Simulation summary

Crystal & Space group & Case & Theory & Remark & Result & experiment \\
\hline
t-hafnium oxide & - & (001) in-plane biaxial strain of -1.2% & PET-OMAD-S (machine-learned potential) & - & atomic volume 10.7 Å³/atom & unstrained HfO2 (P21/c): volume 11.53 Å³/atom (diffraction) \\
YbCs$_{2}$Cl$_{4}$ & I4/mmm & (001)-plane biaxial strain: +1.5%, cell clamped out of plane & SevenNet-0+D3(BJ) (machine-learned potential) & - & lowest zone-center optical phonon frequency (negative if imaginary) 29.78 1/cm & - \\
half-Heusler CuMgSb & - & - & HSE06 & - & atomic volume 19.9 Å³/atom & volume 19.55 Å³/atom (diffraction) \\
ordered In$_{0.5}$Ga$_{0.5}$As$_{0.5}$Sb$_{0.5}$ & Cc & - & PET-OMAD-S (machine-learned potential) & - & ΔE$_{f}$ -0.16 eV/atom & - \\
PdTa$_{4}$ & Fmmm & - & EAM (force field) & doubtful: it relaxed to a cell whose proportions differ from the given one's by over 8% & K$_{0}$ 179 GPa & - \\
Ag2GaBSSe3 & P1 & +2% biaxial strain in the (001) plane & r2SCAN+D3(BJ)-ATM & - & lowest zone-center optical phonon frequency (negative if imaginary) 34.02 1/cm; ε$_{∞}$ (isotropic average) 7.627; direction-averaged n(0) 2.762 & - \\
Mo$_{2}$W$_{2}$Nb$_{3}$ & R$\bar{3}$m & - & HSE06 & - & atomic volume 16.4 Å³/atom & - \\
CaCd3O4 & Pm-3m & - & PBEsol & without LO-TO splitting & highest Γ-point phonon frequency 388 1/cm & - \\